DFT results

Task: estimate the PBEsol result for Cu2CdSiS2Se2 (Fmm2).
Answer: transverse wave speed c_T in a polycrystalline solid 2.341 km/s and θ_D from elastic constants 286.8 K

Task: estimate the r2SCAN+D3(BJ) result for C8H20AsLiO4 (C2/c, #15) (P = 6 GPa).
Answer: longest C bond length in the first coordination shell 1.098 Å and relative volume change -23.13 %

Task: estimate the PBEsol result for Cd2Hg6S5Se3 (P3m1, #156).
Answer: atomic volume 26.6 Å³ per atom

Q: What does M11-L give for LiVSe2 (R3m, #160)?
A: The theoretical smallest valence-to-conduction band gap at the same k-point is 0.449 eV.

When unstrained Ag3PS4 (Pmn21) is measured, the optical gap is 2.43 eV (at room temperature, by diffuse reflectance).
Q: What does HSE06 give for Ag3PS4 (Pmn2_1, #31) ([001], [010] shear strain component = +6.75%)?
A: The theoretical electronic band gap is 2.29 eV.

Q: What does optB86b-vdW give for AlTaNi2 (P4/mmm, #123) (remark: doubtful)?
A: The mean Fermi velocity ⟨v_F⟩ is 4.567 10⁵ m/s.

Experiment gives In2Te (phase not stated) at ambient pressure a density of 6.47 g/cm³.
Q: What does r2SCAN give for In2Te (Cmcm) (at 2 GPa)?
A: The cell length a is 4.311 Å, the cell length b is 12.96 Å, the c lattice constant is 6.238 Å, the calculated density is 6.809 g/cm^3, the nearest-neighbor distance averaged over all atoms is 3.043 Å and the smallest first-neighbour distance of indium is 3.037 Å.

Q: What does HSE12s give for LiZrPtGa (F-43m, #216)?
A: The theoretical smallest valence-to-conduction band gap at the same k-point is 2.273 eV, the m_h* (harmonic average over directions) is 0.637 m_e and the median photon energy of the optical transitions is 3.675 eV.